Simulation summary

At the r²SCAN+rVV10 level, C9H6INO (P21/c) shows a volume of 11.3 Å³/atom.
At the r²SCAN level, L12 Mn3Sb (Pm-3m) shows a unscreened plasma energy of free electrons of 3.70 eV, a lowest plasmon of 16.22 eV, a sunlight absorbed by an opaque piece of 48 %, a daylight through a 10 nm film of 29 % and a mean interband ε2 from 800 to 2500 nm of 30.
At the r²SCAN shifted to the HSE06 gap level, Na2BaSnO4 (I-42m) shows a refractive index at 589 nm (across c) of 1.81 and a refractive index at 589 nm (along c) of 1.83.
According to r²SCAN, Ra3Ti2O7 (I4/mmm) has an electron density of states mass of 1.8 m_e, an effective density of conduction states at 300 K of 6.2e+19 per cm³, a distance to the next conduction band of 0.03 eV, a hole mass of 2.4 m_e, a hole density of states mass of 7.5 m_e and an effective density of valence states at 300 K of 5.1e+20 per cm³.
At the r²SCAN+rVV10 level, RbKAgAs (P21/m) shows a volume of 30.5 Å³/atom.
According to r²SCAN+rVV10, C15H12N2O4 (P-1) has a volume of 9.5 Å³/atom.
According to r²SCAN, Ta6Fe5Rh (Immm) has an electrons per atom (filled shells, Ta 5d) of 4.0, a band centre from the Fermi level (filled shells, Ta 5d) of -2.86 eV, an electrons per atom (filled shells, Fe 3d) of 6.8, a band centre from the Fermi level (filled shells, Fe 3d) of -2.23 eV, an electrons per atom (filled shells, Rh 4d) of 8.1 and a band centre from the Fermi level (filled shells, Rh 4d) of -4.01 eV.
At the r²SCAN level, Ti2SnC MAX phase (P63/mmc) shows a shear modulus of 100 GPa, a Young's modulus of 245 GPa, a Poisson ratio of 0.22, a density of 6.32 g/cm³, a hydrostatic bulk modulus of 146 GPa and a universal anisotropy index of 0.00. In the lab, it shows a shear modulus of 83.9 GPa, a Young's modulus of 207.4 GPa, a Poisson's ratio of 0.24, a density of 6.36 g/cm³ (211 MAX phase, theoretical density from lattice parameters) and a bulk modulus of 152 GPa (211 MAX phase, hexagonal, powder, 300 K, high-pressure synchrotron XRD in DAC).
According to r²SCAN, Hf3Zr3IrSb2 (P-62m) has a states at the Fermi level per eV per atom of its element (Hf 5d) of 0.68, a states at the Fermi level per eV per atom of its element (Zr 4d) of 0.80, a states at the Fermi level per eV per atom of its element (Ir 5d) of 0.32, a states at the Fermi level per eV per atom of its element (Sb 5s) of 0.006 and a states at the Fermi level per eV per atom of its element (Sb 5p) of 0.048.
At the r²SCAN+rVV10 level, La6BiAs3P2 (C2/m) shows an absorption of a small sphere in water (400 to 700 nm) of 10 μm²/μm³ and an absorption of a small sphere in water (700 to 1350 nm) of 4.9 μm²/μm³.
At the r²SCAN+U level, ZnNiF5 (C2/c) shows a Neel temperature of 43 K, a mean field temperature of 105 K, a Curie Weiss temperature of -90 K, a magnon bandwidth of 56 meV, a fastest magnon speed of 28 km/s and a slowest magnon speed of 8.3 km/s.
At the r²SCAN level, Sc2NiGe2 (C2/m) shows a mean Bader charge (Sc) of 1.52 e, a mean Bader charge (Ni) of -0.70 e and a mean Bader charge (Ge) of -1.17 e.